DFT results

We ran PBEsol on NaCdPO4 (space group I-4) (-3% biaxial strain in the (100) plane) and found that its volume per atom is 15.0 Å3/atom. Experiment gives unstrained NaCdPO4 (Pna21) a volume of 12.71 Å³/atom (diffraction).
When the Ta-Ga compound TaGa (space group Cmmm, no. 65) is calculated with HSE06, the average Fermi velocity is 5.782 10⁵ m/s.
We ran PBEsol+DMFT on hcp iron and found that its largest paramagnetic-state d-shell local moment at long times is 0.349 Bohr magnetons, its largest equal-time local magnetic moment of any d shell is 1.855 Bohr magnetons and its effective mass enhancement is 1.550.
When Cs<sub>3</sub>La<sub>3</sub>Te<sub>2</sub>S<sub>4</sub> (space group P1, no. 1) is calculated with MACE-MPA-0 (machine-learned potential), the formation energy from the elements is -1.73 eV atom⁻¹.
We ran PBEsol on the lead titanium oxide PbTi<sub>2</sub>O<sub>5</sub> (space group Pmmn, no. 59) and found that its formation energy from the elements is -2.63 eV atom⁻¹.
We ran PBEsol on the Co-Ni-Cu-Al compound CoNiCuAl<sub>3</sub> (space group P3m1, no. 156) ((11-20) in-plane biaxial strain of +1.6%, no out-of-plane cell relaxation) and found that its dimensionless electron–phonon coupling λ<sub>el</sub>-ph is 0.218 and its mean free path of electrons at 300 K is 16.04 nm.
When ScSe (space group P-6m2) is calculated with r2SCAN, the phonon-limited in-plane resistivity ρ<sub>ab</sub> at 300 K is 72.35 μΩ cm, the phonon-limited electrical resistivity ρ<sub>c</sub> at 300 K is 100.4 μΩ cm, the dimensionless electron–phonon coupling λ<sub>el</sub>-ph is 0.896 and the mean free path of electrons at 300 K is 1.617 nm.
When Cd<sub>2</sub>HgSeTe<sub>2</sub> (space group Cm, no. 8) ([001]–[010] shear strain: +2.25%) is calculated with HSE06, the average nearest-neighbor distance is 2.724 Å, the shortest Te nearest-neighbour distance is 2.816 Å and the longest Te–neighbour distance in the first coordination sphere is 2.846 Å.